zinc-blende GaSb (space group F-43m)
functional: DFT (LDA)
average volume per atom: 28 Å^3/atom

silver aluminum oxide AgAlO2 (space group #160)
functional: DFT (LDA)
average volume per atom: 10 Å^3/atom
measured: AgAlO2 (P63/mmc): volume 11.09 Å³/atom (diffraction)

W4S3Se5 (space group #156), P3m1 ordering, 30% unlike pairs
functional: GFN1-xTB (tight binding)
average volume per atom: 18 Å^3/atom

Ga4PAs3 (space group #8)
functional: DFT (LDA)
average volume per atom: 22 Å^3/atom

Cd7Si (space group P4/mmm), -0.5% uniaxial strain along [001]
functional: DFT (PBEsol)
average volume per atom: 20 Å^3/atom

barium lead zirconium oxide BaPbZr2O6 (space group #25), -0.8% uniaxial strain parallel to [001]
functional: DFT (PBEsol)
average volume per atom: 15 Å^3/atom

copper cadmium indium oxide CuCdInO3 (space group #156)
functional: DFT (r2SCAN)
average volume per atom: 12 Å^3/atom

FePtNi2 (space group Pmmm), +1.2% biaxial strain in the (001) plane
functional: DFT (LDA)
average volume per atom: 12 Å^3/atom

InGaPAs (space group #25)
functional: DFT (r2SCAN)
average volume per atom: 24 Å^3/atom

potassium lanthanum telluride KLaTe2 (space group #166), -2% uniaxial strain parallel to [1-100]
functional: DFT (PBEsol)
average volume per atom: 37 Å^3/atom
measured: unstrained KLaTe2 (R-3m): volume 38.36 Å³/atom (diffraction)

FePtNi3 intermetallic (space group #107), biaxial ε∥ = +2%, (001) plane
functional: EAM (force field)
remark: doubtful: it relaxed to a cell whose proportions differ from the given one's by over 8%
average volume per atom: 12 Å^3/atom

Cd3In intermetallic (space group #139), at 8 GPa
functional: PET-OMat-S (machine-learned potential)
average volume per atom: 21 Å^3/atom